Computed values

formula; symmetry; case; method; remark; result; experiment
HPbSeCl; C2/m, monoclinic; +1.5% biaxial strain in the (001) plane; r2SCAN+rVV10; -; "unit-cell parameter a 11.23 angstrom; lattice parameter b 4.348 angstrom; lattice parameter c 8.815 angstrom; crystallographic density Dx 5.488 g/cc; nearest-neighbor distance averaged over all atoms 2.116 angstrom; shortest Pb nearest-neighbour distance 2.765 angstrom"; -
TaNb2Mo5; I4/mmm; -; r²SCAN; -; "unit-cell parameter a 4.527 angstrom; lattice parameter c 12.81 angstrom; crystallographic density Dx 10.71 g/cc; nearest-neighbor distance averaged over all atoms 2.766 angstrom"; -
CrFe2Rh; I4/mmm, tetragonal; -; GGA-PBEsol; doubtful; "unit-cell parameter a 3.607 angstrom; lattice parameter c 7.261 angstrom; crystallographic density Dx 9.374 g/cc; nearest-neighbor distance averaged over all atoms 2.550 angstrom"; -
anti-ThCr2Si2-type La2BiO2; -; -; r²SCAN; -; "unit-cell parameter a 4.078 angstrom; lattice parameter c 14.25 angstrom; crystallographic density Dx 7.273 g/cc; nearest-neighbor distance averaged over all atoms 2.642 angstrom; shortest La nearest-neighbour distance 2.373 angstrom; d_max from La to its first coordination shell 2.373 angstrom"; a = 4.084 Å (powder)
Al3AsSb2; I-4m2, tetragonal; +1.5% uniaxial strain along [001]; r²SCAN; -; "unit-cell parameter a 4.236 angstrom; lattice parameter c 18.29 angstrom; crystallographic density Dx 4.040 g/cc; nearest-neighbor distance averaged over all atoms 2.589 angstrom; shortest Sb nearest-neighbour distance 2.655 angstrom; d_max from Sb to its first coordination shell 2.655 angstrom"; -
AsCl2Br; P1; -; rVV10; -; "unit-cell parameter a 4.103 angstrom; lattice parameter b 5.519 angstrom; lattice parameter c 6.269 angstrom; crystallographic density Dx 3.106 g/cc; nearest-neighbor distance averaged over all atoms 2.308 angstrom"; -
In3GaSb4; I-42m; -; r²SCAN; -; "unit-cell parameter a 6.453 angstrom; lattice parameter c 12.89 angstrom; crystallographic density Dx 5.574 g/cc; nearest-neighbor distance averaged over all atoms 2.735 angstrom"; -
Hg4Se2STe; Pm, monoclinic; -; r²SCAN; -; "unit-cell parameter a 7.205 angstrom; lattice parameter b 4.389 angstrom; lattice parameter c 7.612 angstrom; crystallographic density Dx 7.727 g/cc; nearest-neighbor distance averaged over all atoms 2.637 angstrom; conventional-cell β 90.01 deg"; -
Ta8MnMo; P-1, triclinic; at 10 GPa; r²SCAN; -; "unit-cell parameter a 5.334 angstrom; lattice parameter b 5.339 angstrom; lattice parameter c 6.275 angstrom; crystallographic density Dx 16.27 g/cc; nearest-neighbor distance averaged over all atoms 2.682 angstrom; shortest Mn nearest-neighbour distance 2.679 angstrom"; -
ordered In0.4Al0.6Sb; I-4m2, tetragonal; at 1 GPa; HSE; -; "unit-cell parameter a 4.439 angstrom; lattice parameter c 31.37 angstrom; crystallographic density Dx 4.940 g/cc; nearest-neighbor distance averaged over all atoms 2.693 angstrom; average nearest-neighbor distance at the 4-coordinate Sb site 2.719 angstrom"; -
ordered In0.5Al0.5N; P-4m2, tetragonal; at 6 GPa; GGA-PBEsol; -; "unit-cell parameter a 3.257 angstrom; lattice parameter c 4.644 angstrom; crystallographic density Dx 5.723 g/cc; nearest-neighbor distance averaged over all atoms 1.952 angstrom; shortest In nearest-neighbour distance 2.113 angstrom; d_max from In to its first coordination shell 2.113 angstrom"; -
Sn2GePb5; Pm, monoclinic; +1.5% biaxial strain in the (001) plane; GGA-PBEsol; -; "unit-cell parameter a 8.295 angstrom; lattice parameter b 4.766 angstrom; lattice parameter c 8.156 angstrom; crystallographic density Dx 7.375 g/cc; nearest-neighbor distance averaged over all atoms 2.823 angstrom; shortest Sn nearest-neighbour distance 2.825 angstrom"; -
WAl; Fd-3m, cubic; -; r²SCAN; -; "unit-cell parameter a 6.221 angstrom; crystallographic density Dx 11.63 g/cc; nearest-neighbor distance averaged over all atoms 2.694 angstrom"; -
chalcopyrite BeSiN2; -; +2% biaxial strain in the (110) plane; r²SCAN; -; "unit-cell parameter a 4.081 angstrom; lattice parameter c 8.282 angstrom; crystallographic density Dx 3.137 g/cc; nearest-neighbor distance averaged over all atoms 1.756 angstrom; shortest Si nearest-neighbour distance 1.750 angstrom; d_max from Si to its first coordination shell 1.761 angstrom"; unstrained BeSiN2 (wurtzite, P63mc): density 3.24 g/cm³ (X-ray density)
Pd4Zn3Al; I4/mmm, tetragonal; -; r²SCAN; -; "unit-cell parameter a 4.391 angstrom; lattice parameter c 11.61 angstrom; crystallographic density Dx 9.628 g/cc; nearest-neighbor distance averaged over all atoms 2.626 angstrom"; -
InGa3Te3Se; P3m1, trigonal; -0.75% biaxial strain in the (0001) plane; r2SCAN+D3(BJ); -; "unit-cell parameter a 4.028 angstrom; lattice parameter c 17.05 angstrom; crystallographic density Dx 5.446 g/cc; nearest-neighbor distance averaged over all atoms 2.583 angstrom; shortest Se nearest-neighbour distance 2.645 angstrom; d_max from Se to its first coordination shell 2.645 angstrom"; -
HfPt2S2Se4; C2/m, monoclinic; -; r2SCAN+D3(BJ); -; "unit-cell parameter a 13.57 angstrom; lattice parameter b 3.678 angstrom; lattice parameter c 8.209 angstrom; crystallographic density Dx 7.960 g/cc; nearest-neighbor distance averaged over all atoms 2.483 angstrom; conventional-cell β 105.0 deg"; -
ZnTe; F-43m; -; r²SCAN; -; "unit-cell parameter a 6.112 angstrom; crystallographic density Dx 5.613 g/cc; nearest-neighbor distance averaged over all atoms 2.647 angstrom; minimum Zn–neighbor distance d_min 2.647 angstrom"; a = 6.103 Å (cubic), density 5.64 g/cm³ (300 K)
ScHf4Ti; Amm2, orthorhombic; +2.4% biaxial strain in the (100) plane; r²SCAN; -; "unit-cell parameter a 4.893 angstrom; lattice parameter b 9.753 angstrom; lattice parameter c 5.633 angstrom; crystallographic density Dx 9.969 g/cc; nearest-neighbor distance averaged over all atoms 3.061 angstrom; shortest Hf nearest-neighbour distance 3.035 angstrom"; -
ordered Sn0.25Si0.375Ge0.375; Pm, monoclinic; -1% uniaxial strain along [001]; r²SCAN; -; "unit-cell parameter a 6.771 angstrom; lattice parameter b 4.090 angstrom; lattice parameter c 7.010 angstrom; crystallographic density Dx 4.615 g/cc; nearest-neighbor distance averaged over all atoms 2.440 angstrom; shortest Ge nearest-neighbour distance 2.374 angstrom"; -
MgLaAuZn; Imm2, orthorhombic; -; r²SCAN; -; "unit-cell parameter a 5.022 angstrom; lattice parameter b 5.037 angstrom; lattice parameter c 7.106 angstrom; crystallographic density Dx 7.863 g/cc; nearest-neighbor distance averaged over all atoms 3.074 angstrom; average distance from Au to its 8 nearest neighbors 3.079 angstrom"; -
SrPd4Ag; F-43m; -; r²SCAN; -; "unit-cell parameter a 7.620 angstrom; crystallographic density Dx 9.327 g/cc; nearest-neighbor distance averaged over all atoms 2.842 angstrom; average distance from Pd to its 6 nearest neighbors 2.694 angstrom"; -
Li2SrSiO4; I-42m, tetragonal; -; HSE; -; "unit-cell parameter a 5.161 angstrom; lattice parameter c 6.701 angstrom; crystallographic density Dx 3.601 g/cc; nearest-neighbor distance averaged over all atoms 1.844 angstrom"; -
Li2Mg2TlGaO6; C2; -; r²SCAN; -; "unit-cell parameter a 5.245 angstrom; lattice parameter b 9.128 angstrom; lattice parameter c 5.216 angstrom; crystallographic density Dx 6.050 g/cc; nearest-neighbor distance averaged over all atoms 2.053 angstrom; conventional-cell β 108.0 deg"; -
TiCu2Al; P63/mmc; -; r²SCAN; -; "unit-cell parameter a 4.107 angstrom; lattice parameter c 7.587 angstrom; crystallographic density Dx 6.050 g/cc; nearest-neighbor distance averaged over all atoms 2.482 angstrom"; -
ordered TiS1.25Te0.75; P3m1, trigonal; -; r2SCAN+rVV10; -; "unit-cell parameter a 3.530 angstrom; lattice parameter c 25.07 angstrom; crystallographic density Dx 4.509 g/cc; nearest-neighbor distance averaged over all atoms 2.536 angstrom"; -
KAuICl; R3m, rhombohedral; -; GGA-PBEsol; -; "unit-cell parameter a 5.217 angstrom; lattice parameter c 22.63 angstrom; crystallographic density Dx 3.720 g/cc; nearest-neighbor distance averaged over all atoms 2.555 angstrom"; -
BaRa3F8; Pm-3m; -; HSE; -; "unit-cell parameter a 6.352 angstrom; crystallographic density Dx 6.267 g/cc; nearest-neighbor distance averaged over all atoms 2.726 angstrom; average distance from Ra to its 8 nearest neighbors 2.763 angstrom"; -
Ca8SnGeP2; I4/mmm; at 3 GPa; r²SCAN; -; "unit-cell parameter a 6.945 angstrom; lattice parameter c 13.83 angstrom; crystallographic density Dx 2.857 g/cc; nearest-neighbor distance averaged over all atoms 2.980 angstrom; shortest Ca nearest-neighbour distance 2.968 angstrom; d_max from Ca to its first coordination shell 3.583 angstrom"; -
Ca4MgTe5; Immm, orthorhombic; +2% biaxial strain in the (001) plane; r²SCAN; -; "unit-cell parameter a 4.529 angstrom; lattice parameter b 6.455 angstrom; lattice parameter c 21.99 angstrom; crystallographic density Dx 4.248 g/cc; nearest-neighbor distance averaged over all atoms 3.131 angstrom; shortest Mg nearest-neighbour distance 3.046 angstrom"; -
ordered Mg0.5Zn0.5O; P4/nmm, tetragonal; at 3 GPa; r²SCAN; -; "unit-cell parameter a 2.982 angstrom; lattice parameter c 8.433 angstrom; crystallographic density Dx 5.388 g/cc; nearest-neighbor distance averaged over all atoms 2.089 angstrom; shortest Zn nearest-neighbour distance 2.109 angstrom; d_max from Zn to its first coordination shell 2.135 angstrom"; -
GaAlN2; P4/nmm; -; r²SCAN; -; "unit-cell parameter a 2.921 angstrom; lattice parameter c 8.288 angstrom; crystallographic density Dx 5.858 g/cc; nearest-neighbor distance averaged over all atoms 2.026 angstrom; shortest N nearest-neighbour distance 1.994 angstrom; d_max from N to its first coordination shell 2.157 angstrom"; -